Computed values

Task: estimate the HSE06 hybrid DFT result for monoclinic ordered Si$_{0.5}$Ge$_{0.5}$O$_{2}$ (Cc) ((001)-plane biaxial strain: +1.6%).
Answer: calculated band gap 6.60 eV

Q: What does HSE06 hybrid DFT give for monoclinic ordered MoS$_{0.5}$Se$_{1.5}$ (C2/m)?
A: The calculated band gap is 0.00 eV.

Q: What does DFT-LDA give for chalcopyrite ZnSiN$_{2}$ (at a pressure of 2.5 GPa)?
A: The calculated band gap is 3.26 eV.

Q: What does HSE06 hybrid DFT give for cubic Ti$_{3}$SiC (Pm$\bar{3}$m) (in the Ti$_{3}$GaC lattice)?
A: The calculated band gap is 0.00 eV.

Task: estimate the HSE06 hybrid DFT result for orthorhombic Sc$_{2}$InN$_{3}$ (Pmmm).
Answer: calculated band gap 1.75 eV

Task: estimate the WC result for hexagonal IrRh (P$\bar{6}$m2).
Answer: calculated band gap 0.00 eV

Q: What does GLLB-SC give for tetragonal ordered MgS$_{0.5}$Te$_{0.5}$ (I$\bar{4}$2d)?
A: The calculated band gap is 4.75 eV.

Task: estimate the r2SCAN meta-GGA result for hcp Cd (P6$_{3}$/mmc) (ε_[11$\bar{2}$0] = -0.75%, uniaxial).
Answer: calculated band gap 0.00 eV
In the lab, unstrained Cd (P63/mmc) shows a band gap of 0 eV (a metal, no gap).

Q: What does HSE06 hybrid DFT give for Pt2Mo-type VNi2 (Immm) (+2% uniaxial strain along [001])?
A: The calculated band gap is 0.00 eV.

Q: What does DFT (PBEsol) give for YPdSn (P-62m) (on the lattice of LaPdSn)?
A: The calculated band gap is 0.00 eV.

Task: estimate the LDA+U result for monoclinic Cu$_{2}$InGaO$_{4}$ (C2/m).
Answer: calculated band gap 0.67 eV

Task: estimate the OFR2 result for rhombohedral Y$_{2}$Ga$_{2}$AlSb$_{5}$ (R3m).
Answer: calculated band gap 0.45 eV

Q: What does DD-RSH-CAM+SOC give for orthorhombic ordered KCl$_{0.2}$I$_{0.8}$ (Immm)?
A: The calculated band gap is 6.31 eV.

Q: What does vdW-DF-cx give for cubic ZnAu$_{2}$Sn (Fm$\bar{3}$m) (in the MgAu$_{2}$Sn lattice)?
A: The calculated band gap is 0.00 eV.

Q: What does r2SCAN meta-GGA give for InGa2N2As (Imm2)?
A: The calculated band gap is 0.00 eV.

Q: What does r2SCAN meta-GGA give for cubic Ca$_{2}$HgPb (Fm$\bar{3}$m) (remark: doubtful: the gap is so narrow that the bands may be crossed or inverted)?
A: The calculated band gap is 0.13 eV.